DFT results

Q: What does r2SCAN give for Nb2Ru (P-3m1) (remark: without LO-TO splitting)?
A: The highest Γ-point phonon frequency is 246 1/cm.

Q: What does PET-OMAD-S (machine-learned potential) give for ZrPtIn (P63/mmc) (remark: without LO-TO splitting)?
A: The highest Γ-point phonon frequency is 198 1/cm.

Q: What does r2SCAN give for AgHfNbO5 (C2/c) (on the lattice of AgHfVO5) (remark: doubtful: it relaxed to a cell whose proportions differ from the given one's by over 8%; without LO-TO splitting)?
A: The highest Γ-point phonon frequency is 926 1/cm.

Q: What does rVV10 give for HfMoSe2Te2 (P-3m1) (remark: without LO-TO splitting)?
A: The highest Γ-point phonon frequency is 239 1/cm.

Task: estimate the GFN1-xTB (tight binding) result for Al4As3Sb (R3m) (remark: without LO-TO splitting).
Answer: highest Γ-point phonon frequency 404 1/cm

Task: estimate the r2SCAN result for ZrFeRhGa (F-43m) (+0.75% biaxial strain in the (001) plane) (remark: without LO-TO splitting).
Answer: highest Γ-point phonon frequency 235 1/cm

Q: What does HSE12s give for CsCl-type FeSi (+1% biaxial strain in the (110) plane) (remark: without LO-TO splitting)?
A: The highest Γ-point phonon frequency is 346 1/cm.
In the lab, unstrained FeSi (cubic, P213) shows a highest zone-centre phonon of 466 cm⁻¹ (single crystal, 20 K, infrared reflectivity with Kramers-Kronig analysis).

Q: What does PBEsol give for LaAuSi (Pmmm) (remark: without LO-TO splitting)?
A: The highest Γ-point phonon frequency is 377 1/cm.

Task: estimate the vdW-DF2 result for CaSn2N2 (R-3m) (remark: without LO-TO splitting).
Answer: highest Γ-point phonon frequency 495 1/cm

Q: What does PBEsol give for L12 CrPd3 (Pm-3m) (remark: not the ground state; without LO-TO splitting)?
A: The highest Γ-point phonon frequency is 231 1/cm.

Q: What does r2SCAN give for NaLiZrSe3 (C2/m) (-0.8% biaxial strain in the (001) plane) (remark: without LO-TO splitting)?
A: The highest Γ-point phonon frequency is 281 1/cm.

Q: What does Stillinger-Weber (force field) give for Hg3ZnSTe3 (R3m) (-1.2% biaxial strain in the (11-20) plane) (remark: without LO-TO splitting)?
A: The highest Γ-point phonon frequency is 386 1/cm.

Q: What does r2SCAN give for full-Heusler MnCo2Ge (at 5 GPa) (remark: without LO-TO splitting)?
A: The highest Γ-point phonon frequency is 294 1/cm.

Task: estimate the MACE-MPA-0 (machine-learned potential) result for YNiHgGe2 (I-4m2) (+2.25% biaxial strain in the (001) plane, other dimensions held) (remark: without LO-TO splitting).
Answer: highest Γ-point phonon frequency 215 1/cm

Task: estimate the r2SCAN result for Lu4Pd3PtBi4 (P-43m) (remark: without LO-TO splitting).
Answer: highest Γ-point phonon frequency 148 1/cm

Q: What does r2SCAN give for BaSr3Co2Pd2N2 (Fmmm) (+1% biaxial strain in the (010) plane) (remark: without LO-TO splitting)?
A: The highest Γ-point phonon frequency is 788 1/cm.